K₇CuO₄ (potassium copper oxide) in Imm2, No. 44, constrained to the K₇NaO₄ lattice | LDA | DOS within ~0.4 eV of EF: 0.415 states/eV per atom
intermetallic Zn₂InSn₂ in I4/mmm, No. 139 | LDA (remark: without LO-TO splitting) | highest optical phonon frequency at Γ: 179 cm^-1
NaCl-type SrO | MACE-MPA-0 (machine-learned potential) | heat of formation: -2.9 eV per atom; vs experiment: formation enthalpy = -592 kJ/mol, or -3.068 eV/atom (298 K, Kubaschewski thermochemical tables)
PbNiC₂O₆ in R3̄m, No. 166, at 2.5 GPa | PBEsol+U | largest local magnetic moment (spin contribution): 1.758 Bohr magnetons
Cu₂GaAlTe₂Se₂ in C2, No. 5 | r²SCAN | cell volume per atom: 25 Å³ per atom
intermetallic CoAu₅ in P4/mmm, No. 123 | GGA-PBEsol | net magnetic moment μ: 0.3 Bohr magnetons per atom
Lu₃O₄Br in P4/mmm, No. 123 | PET-MAD-S 1.6 (machine-learned potential) | lowest zone-center optical phonon frequency (negative if imaginary): -35.20 cm^-1
Li₂CaAg₂As₂ (lithium calcium silver arsenide) in R3̄m, No. 166 | LDA (remark: doubtful: it includes the strain energy of another functional's geometry) | heat of formation: -0.6 eV per atom
ReFeGe (rhenium iron germanide) in P6₃/mmc, No. 194, constrained to the MnFeGe lattice | r²SCAN | net magnetic moment μ: 1.0 Bohr magnetons per atom
AgSbS₂ in Pnma, No. 62, biaxially strained by +0.5% in the (010) plane | HSE | theoretical bandgap energy: 2.0 eV; vs experiment: unstrained AgSbS2 (phase not stated): band gap = 1.72 eV
intermetallic YRu in P6₃/mmc, No. 194 | r²SCAN | a: 4.707 Å | lattice constant c: 4.784 Å | density ρ: 6.872 g/cm^3 | mean nearest-neighbour (NN) spacing: 2.681 Å
intermetallic Pt₃Ni₃Cd₂ in Pmmm, No. 47 | GGA-PBEsol | lowest zone-center optical phonon frequency (negative if imaginary): 67.06 cm^-1
Cd3HgTe4 in Pmm2 | GGA-PBEsol | energy relative to the ordered I4̄2m structure: -0.385 meV per atom
Cs₂CdClI₃ in Immm, No. 71 | PET-OMat-S (machine-learned potential) | cell volume per atom: 46 Å³ per atom
intermetallic MgCo₄Ga₃ in P4/mmm, No. 123 | HSE | bulk modulus B: 178 GPa
AlGeTaO₆ in P4₂nm, No. 102 | PET-OMat-S+D3(BJ) (machine-learned potential) | cell volume per atom: 10 Å³ per atom